crystal  space group  case  functional  result  measured
Al4 Ge2 Nd2 Ni1  I4/mmm  -  r2SCAN  mass density 5.74 g/cm3; energy relative to the most stable decomposition products 18 meV atom⁻¹; electronic density of states at the Fermi level N(EF) 0.32 per eV per atom  -
Cu13 Ni3  Amm2  -  r2SCAN  magnetic moment per atom 0.00 μB per atom  -
Ag1 Au1 O2  C2/m  -  r2SCAN  mass density 9.63 g/cm3; energy relative to the most stable decomposition products 44 meV atom⁻¹; cohesion energy 3.17 eV atom⁻¹  -
H1 Sb1 Sr2  P4/mmm  (1 1 2) surface plane  r²SCAN+rVV10  surface energy per unit area 0.72 J/m^2  -
Ac3 Bi2 Te1  Immm  -  PBEsol  magnetic moment per atom 0.00 μB per atom  -
α-CsSb  -  -  perturbation theory (r²SCAN)  clamped-ion permittivity ε∞ used for AMSET transport calculations 6.8  -
Ag1 B1 O4 Zn2  I-42m  -  HSE06  computed band gap Eg 2.12 eV  -
TiTaMo  P4/nmm  -  r2SCAN  V/N 16.8 Å³ per atom  -
B2 Na3 Pt7  R-3m  -  r2SCAN  bulk resistivity at room temperature 20.6 micro-ohm cm  -
InAl7As8  F-43m  -  r2SCAN  V/N 23.5 Å³ per atom  -
Gd1 O4 Pd2  I4_1/a  -  r²SCAN, with independent particles  k_film(248 nm) 1.05; film refractive index at 248 nm 1.99  -
ordered Ga0.5Al0.5N  P3m1  -  G0W0 from r²SCAN (with r²SCAN's spin-orbit coupling added)  computed G0W0+SOC direct band gap 4.68 eV; computed minimum direct gap minus fundamental gap from G0W0 with spin-orbit coupling 0.00 eV  -
Mn1 Ta2  I4/mmm  -  r2SCAN  width of the photon-energy interval showing hyperbolic behaviour 0.00 eV; C* 2; CIELAB lightness 82; a* (+ red, − green) 0.00; CIELAB yellow-blue coordinate b* -2; plasma energy (minimum over polarisation directions) 3.95 eV  -
Be1 Cu2 Sn1 Te4  I-4  -  r²SCAN+rVV10  mass density 5.96 g/cm3; energy relative to the most stable decomposition products 15 meV atom⁻¹; cohesion energy 3.43 eV atom⁻¹  -
Si2 W1 Zr2  P4/mbm  -  the bands' velocities (r²SCAN, with PBEsol's spin-orbit correction)  plasma frequency ωp (r²SCAN, with any spin-orbit correction) 2.06 eV  -
Bi2 S2 Se1  Pnma  temperature: 600, bands: hse06, carriers: electrons, doping: 19  r²SCAN's bands fitted to HSE06's (with spin-orbit coupling)  energy gap Eg of the band structure used, at the HSE06+SOC level 1.16 eV  -
rock-salt ScN  -  -  r2SCAN  V/N 11.4 Å³ per atom  volume 10.94 Å³/atom (diffraction)
fcc Co  -  -  r²SCAN, from the Fermi surface  mean plasma frequency 7.99 eV  Co (P63/mmc): plasma energy 3.97 eV (Drude fit by eye to infrared optical constants)
Ag1 I4 K5  I4/mmm  temperature: 300, carriers: holes, doping: 19  strained cells' stresses (r²SCAN+rVV10)  longitudinal elastic modulus (AMSET input) 22 GPa  -
orpiment (As2S3)  P21/c  (010) surface  r²SCAN+rVV10  surface energy per unit area 0.17 J/m^2  -
Ge1 Li2 Te4 Zn1  I-4  -  AMSET without the carriers' screening of phonons (r²SCAN's bands fitted to HSE06's, with spin-orbit coupling)  AMSET-calculated hole mobility μh at 600 K 29 cm²/Vs; maximum p-type power factor at 600 K from AMSET 12.6 μW/(cm K²); S (AMSET, p = 10¹⁹ cm⁻³, T = 600 K) 353 μV K⁻¹; maximum p-type thermoelectric figure of merit at 600 K (assumed κL) 0.46; hole drift mobility along the second-best axis at T = 600 K from AMSET 27 cm²/Vs; polar optical phonon scattering rate of holes in the pure crystal at 600 K 97.5 per ps  -
WF6  Pnma  -  r²SCAN+rVV10  magnetic moment per atom 0.00 μB per atom  -
Ir5Pt4  I4/mmm  (301) surface  r2SCAN  workfunction 5.61 eV  -
Be4 Cs1 P3  P4/mmm  -  AMSET without the carriers' screening of phonons (r²SCAN's bands fitted to HSE06's, with spin-orbit coupling)  μn at 900 K from AMSET 17 cm²/Vs; peak n-type thermoelectric power factor S²σ at 900 K from AMSET 16.4 μW/(cm K²); Seebeck coefficient calculated with AMSET at 900 K and an electron concentration of 10¹⁹ cm⁻³ -401 μV K⁻¹; zT_max (n-type, 900 K, assumed κ_lat) 0.75; AMSET electron mobility along the second-best axis at 900 K 22 cm²/Vs; Fröhlich scattering rate for electrons in the pristine material at 900 K 239.5 per ps  -
B2 Mn1 Zr2  P4/mbm  -  r2SCAN  maximum local magnetic moment 3.09 μ_B; saturation magnetisation μ_0M_s 0.00 T; magnitude of the spin polarisation P at the Fermi energy 0.00 %; E(lowest non-FM order) − E(FM) -60 meV per magnetic atom  -
Sn1 Te4 Zr1  P2/m  -  r2SCAN  formation energy from the elements -0.56 eV atom⁻¹  -
SrZn5  P6/mmm  -  phonons alone in r²SCAN, at 300 K  electronic mean free path ℓ at T = 300 K calculated with r²SCAN 8.8 nm  -
Au4 Rb1 Zn4  I4/m  -  r²SCAN, from the optical spectrum  Drude plasma frequency 6.13 eV  -
Au2HgIn2Sn  R3m  -  r2SCAN  ξ0 (clean limit, r2SCAN) 971 nm; r2SCAN London penetration depth λL in the clean limit 38 nm; λ⟨ω²⟩ (r2SCAN) 47 meV²; ω_log (r2SCAN) 6.3 meV  -
Sr3 Zn2  Cmmm  (0 0 1) surface plane  r2SCAN  surface energy per unit area 0.56 J/m^2  -
P1 Re4 Zr9  P6_3/mmc  (11-20) surface plane  r2SCAN  surface energy per unit area 1.97 J/m^2  -
Co7 Ta6  R-3m  -  r2SCAN  magnetic moment per atom 0.00 μB per atom  -